* Lu2Si2O7 in P2_1/m, #11: vdW-DF-cx calculated direct band gap 5.203 eV [measured: Lu2Si2O7 (C2/m): optical gap = 7.15 eV (10 K, exciton peak in synchrotron VUV luminescence excitation)]
* NbMo3N4 in P-6m2, #187: PET-OMat-S (machine-learned potential) (remark: without LO-TO splitting) top zone-centre optical mode 621 1/cm